DFT results

| formula | symmetry | case | measured | functional | remark | result |
|---|---|---|---|---|---|---|
| orthorhombic titanium dioxide | Pnma | +3% biaxial strain parallel to (001) | unstrained TiO2 (P42/mnm): volume 10.40 Å³/atom (diffraction) | Buckingham (force field) | doubtful: it relaxed to a cell whose proportions differ from the given one's by over 8% | volume 17.3 Å³/atom |
| rhombohedral HgPbSTe | R3m | - | - | PBE | - | energy of formation -0.21 eV/atom |
| orthorhombic Ru<sub>5</sub>Si<sub>3</sub> | Pbam | +2.4% [001] uniaxial strain, lateral dimensions fixed | - | LDA | doubtful | density of states within about 0.4 eV of the Fermi level 0.733 states/eV per atom |
| hexagonal IrMg<sub>3</sub> | P6<sub>3</sub>/mmc | - | - | PBEsol | - | density of states within about 0.2 eV of the Fermi level 0.322 states/eV per atom |